Simulation summary

Task: estimate the GGA-PBEsol result for TiMoCu4Ag2 in P-4m2.
Answer: mean atomic volume 14.2 Å³/atom

Task: estimate the HSE result for trigonal Lu2YLa3O9 in P3m1.
Answer: mean atomic volume 14.7 Å³/atom

Q: What does PET-OMat-S (machine-learned potential) give for monoclinic PtHf2Ge in P21/m (under biaxial strain of +1.5% in the (001) plane)?
A: The mean atomic volume is 19.3 Å³/atom.

Q: What does PET-MAD-S 1.6+D3(BJ) (machine-learned potential) give for trigonal Ga3In5Se7S in P3m1?
A: The mean atomic volume is 27.1 Å³/atom.

Task: estimate the GGA-PBEsol result for monoclinic Ta2Se3 in P21/m.
Answer: mean atomic volume 19.4 Å³/atom

Q: What does MACE-MPA-0 (machine-learned potential) give for tetragonal Pd2Co3 in P4/mmm?
A: The mean atomic volume is 12.9 Å³/atom.

Task: estimate the WC result for trigonal AlGaPAs in P3m1 (under biaxial strain of -1.5% in the (0001) plane).
Answer: mean atomic volume 21.3 Å³/atom

Q: What does PET-OMat-S (machine-learned potential) give for tetragonal ZnAuNi2 in I4/mmm?
A: The mean atomic volume is 13.2 Å³/atom.

Task: estimate the GGA-PBEsol result for trigonal ZnPb2O3 in P-3m1.
Answer: mean atomic volume 14.5 Å³/atom

Task: estimate the PET-OMat-S (machine-learned potential) result for monoclinic Sn2Ge2SeSTe2 in Pm (P = 2 GPa).
Answer: mean atomic volume 26.3 Å³/atom

Task: estimate the GGA-PBEsol result for triclinic HgZnGe2P3As in P1.
Answer: mean atomic volume 21.6 Å³/atom

Q: What does r²SCAN give for monoclinic Zn6STeSe4 in C2/m?
A: The mean atomic volume is 19.3 Å³/atom.

Task: estimate the r²SCAN result for tetragonal WCs2Cl4I2 in I4/mmm.
Answer: mean atomic volume 35.0 Å³/atom

Task: estimate the rev-vdW-DF2 result for hexagonal GaB3N2As2 in P-6m2.
Answer: mean atomic volume 17.2 Å³/atom

Q: What does r2SCAN+rVV10 give for tetragonal In6AgNiPd4 in I4/mmm?
A: The mean atomic volume is 17.2 Å³/atom.

Q: What does r²SCAN give for Cr3Si-type Nb3Sb?
A: The mean atomic volume is 18.4 Å³/atom.
Measurements on it find a volume of 18.24 Å³/atom (diffraction).

Q: What does GGA-PBEsol give for KLaAs in Imm2 (at 4 GPa)?
A: The mean atomic volume is 27.5 Å³/atom.

Task: estimate the optB88-vdW result for Ag5Li3 in P4/mmm.
Answer: mean atomic volume 17.6 Å³/atom

Task: estimate the LDA result for orthorhombic carbon dioxide in Pbcn (P = 4.5 GPa).
Answer: mean atomic volume 10.5 Å³/atom
Measurements on CO2 (Pa-3) at ambient pressure find a volume of 14.82 Å³/atom (150 K, diffraction).

Q: What does SevenNet-l3i5 (machine-learned potential) give for CsLuCl2Br2 in R3m (at 1.5 GPa)?
A: The mean atomic volume is 32.6 Å³/atom.

Q: What does rev-vdW-DF2 give for orthorhombic AgC4P3 in Ima2?
A: The mean atomic volume is 19.9 Å³/atom.

Task: estimate the Stillinger-Weber (force field) result for ZnHg4Se2Te3 in I-4m2 (+1% biaxial strain in the (001) plane).
Answer: mean atomic volume 30.6 Å³/atom

Q: What does SG4 give for monoclinic lutetium dicarbide in C2/m?
A: The mean atomic volume is 12.0 Å³/atom.

Task: estimate the GGA-PBEsol result for TiVO4 in Pmc21 (+0.75% biaxial strain in the (001) plane).
Answer: mean atomic volume 16.2 Å³/atom

Task: estimate the r²SCAN result for tetragonal NiAu5Sb in P4/mmm.
Answer: mean atomic volume 18.7 Å³/atom

Task: estimate the PET-OMAD-S (machine-learned potential) result for HfV3In2C2 in P3m1.
Answer: mean atomic volume 14.0 Å³/atom

Q: What does TM give for Cd3HgS4 in R3m?
A: The mean atomic volume is 25.4 Å³/atom.

Task: estimate the r²SCAN result for TiFe5B2 in Immm (remark: doubtful).
Answer: mean atomic volume 10.7 Å³/atom

Task: estimate the MACE-MPA-0 (machine-learned potential) result for orthorhombic GaNb3N in Cmcm.
Answer: mean atomic volume 14.4 Å³/atom

Q: What does r²SCAN give for Hf3RhFe2Al3 in P-62m?
A: The mean atomic volume is 15.8 Å³/atom.

Q: What does TM give for tetragonal AuMgRbTe2 in I-4m2?
A: The mean atomic volume is 30.0 Å³/atom.

Q: What does r2SCAN+rVV10 give for C4H16Cl6N2Pt in Immm?
A: The mean atomic volume is 13.2 Å³/atom.